Simulation summary

CsSCN (cesium thiocyanate) in Pnma
functional: r²SCAN+D4
lattice parameter a: 7.986 Å
lattice parameter b: 6.252 Å
c lattice constant: 8.382 Å
measured: a = 7.978, b = 6.332, c = 8.332 Å (diffraction, on the paper's own axes)

Mn5Si3-type Zr$_{5}$Si$_{3}$
functional: revPBE+D3
volume: 18.4 Å³/atom
measured: volume = 18.71 Å³/atom (diffraction)

BSb in F-43m
functional: rVV10
formation energy from the elements: 0.40 eV per atom

AuBe5-type ZrNi5 in F-43m
functional: OFR2
Zr spin magnetic moment m$_{s}$: 0.02 μ_B
Ni spin magnetic moment m$_{s}$: 0.37 μ_B

9R-barium ruthenate
functional: PBEsol
lattice parameter a: 5.689 Å
c lattice constant: 21.512 Å
measured: a = 5.747, c = 21.602 Å (9R)

BiCuOSe (bismuth copper oxyselenide) in P4/nmm
functional: HSE06
Debye temperature T$_{D}$: 264 K
measured: Debye temperature = 243 K (from elastic constants)

ilmenite nickel titanium oxide in R$\bar{3}$
functional: LDA
lattice parameter a: 4.947 Å
c lattice constant: 13.335 Å
measured: a = 5.03, c = 13.79 Å

C49 zirconium disilicide
functional: BEEF-vdW
elastic modulus C$_{33}$: 281 GPa
elastic modulus C$_{44}$: 108 GPa
elastic modulus C$_{66}$: 111 GPa

KI in Fm-3m, on the r2SCAN+rVV10 structure
functional: LC-ωPBE
calculated E$_{g}$^dir: 9.89 eV
measured: band gap = 6.3 eV (rocksalt, 80 K, direct, Γ15(3/2)-Γ1 interband threshold, optical absorption)

KV$_{2}$O$_{13}$I$_{3}$ in Ima2
functional: rVV10
volume: 15.2 Å³/atom
measured: volume = 15.30 Å³/atom (293 K, diffraction)

WTe2 in Pmn21
functional: r²SCAN+rVV10
W spin magnetic moment m$_{s}$: 0.00 μ_B

YbNaP$_{2}$S$_{6}$ in P$\bar{1}$
functional: optB86b-vdW
Yb spin magnetic moment m$_{s}$: 0.52 μ_B

baddeleyite-type hafnium dioxide, using the r²SCAN-relaxed structure
functional: HISS
calculated band-gap energy: 6.52 eV
measured: band gap = 5.8 eV (monoclinic)

B20 iron germanide in P2$_{1}$3
functional: r²SCAN+D3
longitudinal sound speed: 5.35 km/s
transverse sound velocity v$_{t}$: 3.15 km/s
Debye temperature T$_{D}$: 446 K
measured: Debye temperature = 390 K (cubic B20, single crystal, calorimetric, low-temperature specific heat)

chalcopyrite ZGP in I$\bar{4}$2d
functional: revPBE+D3
remark: without LO-TO splitting
highest Γ-point phonon frequency: 405 cm^-1
measured: highest zone-centre phonon = 399 cm⁻¹ (optical phonon spectroscopy)

rhombohedral boron carbide, at the r2SCAN+D4 geometry
functional: r2SCAN
remark: of the electrons alone, at long wavelengths
optical refractive index: 2.80
birefringence: 0.280
measured: refractive index = 3.19 (at 18500 nm)

V$_{2}$CAs MAX phase
functional: SCAN
volume: 11.6 Å³/atom

alpha-bismuth tantalate
functional: r2SCAN
formation energy from the elements: -2.42 eV per atom

orthorhombic LaScO3 in Pnma
functional: r2SCAN
cohesive energy per atom: 7.13 eV per atom

rock salt ytterbium monotelluride
functional: optB88-vdW
remark: the same as its TO mode, since it is a metal in this method
Γ-point LO phonon wavenumber: 115 cm^-1
measured: zone-centre LO phonon = 145 cm⁻¹ (IR)

zinc blende mercuric selenide in F$\bar{4}$3m
functional: vdW-DF3-opt2
formation energy from the elements: -0.14 eV per atom
measured: formation enthalpy = -57.011 kJ/mol (α, 298 K)

cesium silver indium chloride double perovskite
functional: AM05
calculated band-gap energy: 0.92 eV

α-strontium aluminate
functional: HSE06+D3
formation energy from the elements: -3.22 eV per atom
measured: formation enthalpy = -2340.5 kJ/mol (298 K)

orthorhombic perovskite OsNaO$_{3}$
functional: B3LYP
calculated band-gap energy: 1.91 eV
measured: band gap = 0.1 eV (extrapolated to 0 K, by optical conductivity)

AuTeI in P2$_{1}$/c
functional: HSE06+D3
calculated E$_{g}$^dir: 1.40 eV
measured: optical gap = 0.9 eV (approximate value, spectral reflectance)

K$_{4}$GeP$_{4}$S$_{12}$ in C2/c
functional: r2SCAN
formation energy from the elements: -0.79 eV per atom

α-manganese monosulfide
functional: PBE+U
Mn spin magnetic moment m$_{s}$: 4.45 μ_B
measured: ordered moment = 5 μB (α, for Mn, 4.2 K)

Mn$_{3}$B$_{4}$ in Immm
functional: revPBE+D3
volume: 7.7 Å³/atom
measured: volume = 8.24 Å³/atom (diffraction)

Cs$_{2}$CO$_{3}$ (caesium carbonate) in P2$_{1}$/c
functional: PET-OMATPES (a learned potential that was trained on r²SCAN), at its own relaxed structure and not DFT's
volume: 21.1 Å³/atom
measured: volume = 21.21 Å³/atom (diffraction)

H$_{3}$PO$_{4}$ (phosphoric acid) in P2$_{1}$/c
functional: HSEsol
calculated band-gap energy: 7.94 eV

PdAg$_{2}$O$_{2}$ in Immm, using the r²SCAN-relaxed structure
functional: r²SCAN0
calculated band-gap energy: 2.07 eV

Rh$_{2}$Ho in Fd$\bar{3}$m
functional: HSEsol
formation energy from the elements: -0.89 eV per atom